First-principles data

r2SCAN run on CaAl2C2 in P-3m1, -1.2% (0001) biaxial strain finished: E_strain = 4.414 meV atom⁻¹, half-trace of the in-plane stress tensor (compression negative) = -4.530 GPa
LDA run on V2S5 in P21/m (remark: doubtful: it includes the strain energy of another functional's geometry) finished: formation energy = -0.66 eV atom⁻¹
HISS run on K3Ta2BiO9 in P-3m1, +2.25% biaxial strain parallel to (0001), zero out-of-plane strain finished: calculated E_g^dir = 3.949 eV, E_strain = 18.12 meV atom⁻¹, half-trace of the in-plane stress tensor (compression negative) = 9.510 GPa
HSEsol run on Ba2ScO4 in I4/mmm finished: cell volume per atom = 15.9 Å³ per atom
r2SCAN run on ZrRh2Cu in P4/mmm finished: cell volume per atom = 14.8 Å³ per atom
MACE-MPA-0 (machine-learned potential) run on La4Ni3O8 in I4/mmm finished: cell volume per atom = 14.4 Å³ per atom; vs experiment: volume 13.72 Å³/atom (diffraction)
optB86b-vdW run on RhLiCu4 in F-43m finished: formation energy = 0.05 eV atom⁻¹
HSE06 run on MgCdGe2As4 in I-4, at 2 GPa (remark: without LO-TO splitting) finished: highest Γ-point phonon frequency = 309 cm⁻¹
r2SCAN run on Zn4SSe2Te in Cmmm finished: incompressibility = 78 GPa
r2SCAN run on ScGeSe3 in Cmc21, +0.5% (010) biaxial strain finished: N(E) within ~0.2 eV of E_F = 0.236 states/eV per atom
rMS-RPBEl run on TaNb2Si3C6 in P3m1 finished: formation energy = 0.05 eV atom⁻¹
r2SCAN+rVV10 run on Ta3W4Ti in Pmm2 finished: N(E) within ~0.2 eV of E_F = 0.899 states/eV per atom
HISS run on ZnS in P3m1, +1.6% (0001) biaxial strain finished: calculated E_g^dir = 3.801 eV; vs experiment: unstrained ZnS (sphalerite, F-43m): band gap 3.54 eV (298 K)
HSE06 run on cubic perovskite LaFeO3 finished: magnetization M = 1.00 μB per atom; vs experiment: LaFeO3 (orthorhombic perovskite, Pnma): saturation moment per atom 0.0088 μB (single crystal, in a saturating field, weak ferromagnetic moment of canted antiferromagnet, bulk)
LDA run on MgTlInZnF6 in F-43m finished: E_mix (ref. MgTl2ZnF6 and MgIn2ZnF6, both Fm-3m) = -0.230 meV atom⁻¹
PBEsol run on AgCuCdGeSe3S in P1 finished: incompressibility = 63 GPa
r2SCAN run on NiAs-type MgTe in P63/mmc finished: static relative permittivity = 18.4; vs experiment: MgTe (β, wurtzite, P63mc): static permittivity 6.1
PET-OMat-S (machine-learned potential) run on BeZn4S3Te2 in R3m, +2% biaxial strain parallel to (10-10), zero out-of-plane strain finished: lowest zone-centre optic mode frequency (negative when imaginary) = 34.25 cm⁻¹
PET-MAD-S 1.6 (machine-learned potential) run on Ba2MgSb2 in Cmc21 finished: incompressibility = 30 GPa
MACE-MPA-0 (machine-learned potential) run on Ca4SnP in P4/mmm finished: cell volume per atom = 31.2 Å³ per atom
AM05 run on RbLi2As in Fm-3m finished: static relative permittivity = 26.1
PBEsol run on Ag2NiSn in P4/mmm, fixed Cu2NiSn cell finished: mean NN distance = 2.615 Å, average distance from the Ag site to its 12 nearest neighbors = 2.658 Å
LAK run on Y4N3 in Pm-3m finished: formation energy = -1.53 eV atom⁻¹
r2SCAN run on Ta3W2Ru in P4/mmm finished: ρ_0λ along c = 14.42 10⁻¹⁶ Ω m²
r2SCAN run on TaIrRhNi in Pmmm finished: room-temperature resistivity = 21.0 uOhm cm
PBEsol run on Ba2AuAs in R-3m finished: electron effective mass = 0.23 m0
HSE06 run on cubic diamond (C), +2.4% uniaxial strain parallel to [111] finished: calculated E_g^dir = 6.370 eV; vs experiment: unstrained C (diamond, Fd-3m): smallest direct gap 7.12 eV (single crystal, 133 K, reflectance)
MACE-MPA-0+D3(BJ) (machine-learned potential) run on ScZn2SbSO5 in P1 finished: cell volume per atom = 12.5 Å³ per atom
MACE-MPA-0 (machine-learned potential) run on Ni2Si in P-62m finished: cell volume per atom = 11.0 Å³ per atom; vs experiment: Ni2Si (P63/mmc): volume 10.22 Å³/atom (diffraction)
HSE06 run on La2Rh3Ge in R-3m (remark: without LO-TO splitting) finished: highest Γ-point phonon frequency = 250 cm⁻¹
PBEsol+DMFT run on FeAgNi in I4mm finished: largest screened d-shell local moment in the paramagnetic phase = 2.441 μ_B, highest instantaneous on-site magnetic moment of the d electrons = 2.686 μ_B
r2SCAN run on KCoO2 in P4/nmm (remark: not the ground state) finished: largest on-site spin moment = 2.802 μ_B